{"formula": "EuAgP", "sg": "P63/mmc", "experiment": "a = 4.395, c = 8.057 Å", "xc": "DFT-PBEsol", "lattice constant a [Å]": 4.310, "c [Å]": 7.805}